Computed values

Ru2Pt3 [R-3m] by PET-OMat-S (machine-learned potential) -> compression modulus 255 GPa
LuAg2In [I4/mmm] by hybrid DFT (HSE06) -> enthalpy of formation -0.37 eV atom⁻¹
Hf2ZrPbO8 [I-4] by DFT-PBEsol -> me* 0.69 mₑ
ordered ZnSe0.5Te0.5 [R3m], (0001)-plane biaxial strain: +3% by Stillinger-Weber (force field) -> atomic volume 26.6 Å³ per atom
Ta2Ni2Sn [Cmmm] by DFT (LDA) -> atomic volume 14.9 Å³ per atom
anatase TiO2 [I41/amd] by DFT-PBEsol -> atomic volume 11.3 Å³ per atom; vs experiment: volume 12.01 Å³/atom (diffraction)
BiSb3Se6 [Pmn21] by PET-OMat-S+D3(BJ) (machine-learned potential) -> maximum phonon frequency at Γ (simulation cell) 208.4 cm⁻¹, energy relative to the composition-weighted average of Sb2Se3 and Bi2Se3 in their Pnma forms 1.331 meV atom⁻¹
CaAl2Si2O8 [P-3] by DFT-PBEsol -> me* 0.46 mₑ
YScInN3 [Imm2] by vdW-DF-cx -> me* 0.40 mₑ
ZrNbW2Ge2 [P4mm], on the lattice of ZrNbV2Ge2 by DFT-PBEsol -> D(E) averaged from about 0.2 eV below to about 0.2 eV above EF 0.483 states/eV per atom, Drude ħω_p (rms average over x, y and z) 4.632 eV, ωp (basal plane) 5.121 eV, Drude plasma frequency for light polarized along c 3.454 eV, directionally averaged resistivity–mean free path product 12.87 10⁻¹⁶ Ω m², basal-plane ρλ 11.09 10⁻¹⁶ Ω m²
TiRhAg2 [I4/mmm], external pressure of 4.5 GPa by hybrid DFT (HSE06) -> lowest optical phonon frequency at Γ (imaginary shown as negative) -44.12 cm⁻¹
Ba2CuZn [R3m] by r2SCAN+SOC -> enthalpy of formation -0.12 eV atom⁻¹
Ga2Se2Te [I41md] by PET-MAD-S 1.6 (machine-learned potential) -> atomic volume 29.0 Å³ per atom; vs experiment: volume 28.26 Å³/atom (diffraction)
Cs2ScCl5 [P4/mmm] by WC (remark: without LO-TO splitting) -> ω_max(Γ) 317 cm⁻¹
Mg2In3GaO8 [R-3m], in the Cd2In3GaO8 lattice by DFT-PBEsol -> calculated bandgap 1.57 eV
Al5Bi2AsSb2 [R3m] by DFT (r2SCAN) -> lowest optical phonon frequency at Γ (imaginary shown as negative) 31.33 cm⁻¹
Hf2CSb [P63/mmc] by AM05 -> enthalpy of formation -0.83 eV atom⁻¹
Sc2InAlN4 [P2/m] by DFT-PBEsol -> enthalpy of formation -1.24 eV atom⁻¹
BaZnO2 [P3121], -2% [1-100] uniaxial strain by hybrid DFT (HSE06) (remark: without LO-TO splitting) -> ω_max(Γ) 639 cm⁻¹
ScLiGa2 [R-3m] by DFT (LDA) -> D(E) averaged from about 0.2 eV below to about 0.2 eV above EF 0.368 states/eV per atom, average vF 5.052 10⁵ m/s
Y2O2ClI [P4mm] by DFT (r2SCAN) (remark: doubtful) -> me* 2.06 mₑ
Mg2LaTaO6 [P21/c] by r2SCAN+D3(BJ)-ATM -> average ε∞ 4.124, mean long-wavelength refractive index 2.031
Hf2Zr2C [P-3m1] by HSE12s -> elastic constant C33 237.8 GPa, elastic constant C44 59.06 GPa, Voigt-Reuss-Hill Poisson ratio ν_VRH 0.238, polycrystalline longitudinal sound velocity 4.895 km s⁻¹, polycrystalline transverse sound velocity 2.871 km s⁻¹, θD from elastic constants 353.0 K
HgSe [Pnma] by r2SCAN+D4 -> atomic volume 28.0 Å³ per atom; vs experiment: HgSe (F-43m): volume 28.07 Å³/atom (diffraction)
IrCoNi2Si2 [P4mm], in the IrPdNi2Si2 lattice by r2SCAN+SOC -> magnetic moment 0.26 μB/atom
PtAu3 [C2/m], (001)-plane biaxial strain: +2.4% by DFT (LDA) (remark: doubtful: the average over energy may be far from the value at the Fermi level itself, and can even change the other way) -> D(E) averaged from about 0.2 eV below to about 0.2 eV above EF 0.381 states/eV per atom
Ba2NF [R-3m] by DFT (LDA) -> atomic volume 21.6 Å³ per atom
4H-ZnS [P63mc], at 5 GPa by GW (G₀W₀@HSE06) -> calculated bandgap 4.17 eV; vs experiment: ZnS (4H, P63mc) at ambient pressure: band gap 3.85 eV
ordered Mg0.75Cd0.25O [Imm2], in the Mg3ZnO4 lattice by DFT-PBEsol -> calculated min. direct gap 2.259 eV
calcite-type GaBO3 [R-3c], +1.6% uniaxial strain along [0001] by DFT-PBEsol -> mean strain normal to the load axis -0.289 %
ZnAl3 [Cmmm] by SCAN+rVV10 -> atomic volume 15.5 Å³ per atom
ordered Sn0.25Ge0.125Si0.625 [P3m1], (0001)-plane biaxial strain: -0.8% by DFT-PBEsol -> atomic volume 23.3 Å³ per atom